Calculated properties

[r2SCAN] (100)-oriented Au8 Pd2 Y1 surface (space group C2/m, #12), 21.6 Å thick: density of states within about 0.2 eV of the Fermi level = 0.361 states/eV per atom
[WC] RuPt (space group P4/nmm), (110) surface, 3.8 Å film (remark: doubtful: it includes the strain energy of another functional's geometry): surface energy = 2.94 J/m2
[HSE06] (110)-oriented Ba1 Ga1 Li1 P2 surface (space group C2/m, #12), 7.6 Å thick: computed band gap = 1.60 eV
[r2SCAN+SOC] Ba1 Nb4 O6 (space group P4/mmm, #123), substitutional Sn impurity at the Nb site (5-fold site), 1/16 substitution: density of states within about 0.4 eV of the Fermi level = 0.199 states/eV per atom
[HSE06] Hf1 Ti4 Zn5 (space group P4/mmm, #123): density of states within about 0.4 eV of the Fermi level = 0.377 states/eV per atom
[PBEsol] (010)-oriented Cd4 Se2 Te3 Zn1 surface (space group Imm2, #44), 4.4 Å thick: ionization energy = 5.37 eV
[optB88-vdW] LaSc2Ga2 (space group I4/mmm), Nb substituting for Sc, 1 in 10: density of states within about 0.4 eV of the Fermi level = 1.020 states/eV per atom
[SevenNet-0 (machine-learned potential)] (11-20)-oriented Sn2 Ta1 surface (space group P6222, #180), 3.6 Å thick: surface energy = 0.58 J/m2
[HSE06] KMnF4 (space group P21/c): lattice constant a = 5.852 Å, lattice constant b = 7.749 Å, lattice constant c = 7.786 Å, density = 3.199 g/cm³, mean distance to the nearest neighbour = 1.980 Å, β of the conventional cell = 90.84 °; vs experiment: a = 5.789 Å (291 K, neutron powder diffraction, on the paper's own axes)
[r2SCAN] C1 Hf2 N3 Ti2 (space group R3m, #160): lattice constant a = 3.130 Å, lattice constant c = 30.42 Å
[HISS] TiV2Mo, (110) film, about 9 Å thick, with Hf for the outermost Ti: computed band gap = 0.00 eV
[LDA] (010)-oriented Cd1 O3 Sn1 Zn1 surface (space group P21/m, #11), 8.8 Å thick (remark: doubtful: it includes the strain energy of another functional's geometry): surface energy = 0.90 J/m2
[HSE06] Ga3 Rh1 Sc4, thin film exposing the (110) face, roughly 9 Å in thickness, outermost Ga sites occupied by Sn: density of states within about 0.2 eV of the Fermi level = 0.619 states/eV per atom
[r2SCAN] FrK2CrO4 (space group I-42m), (100) surface, 15.9 Å film: surface energy = 0.37 J/m2
[r2SCAN] (001)-oriented Hf3 In1 Ti1 surface (space group Cmcm, #63), 6.5 Å thick: surface energy = 1.76 J/m2
[SOGGA] Zr3Au3Cu2 (space group P-62m), (10-10) surface, 5.9 Å film (remark: doubtful: it includes the strain energy of another functional's geometry): surface energy = 2.28 J/m2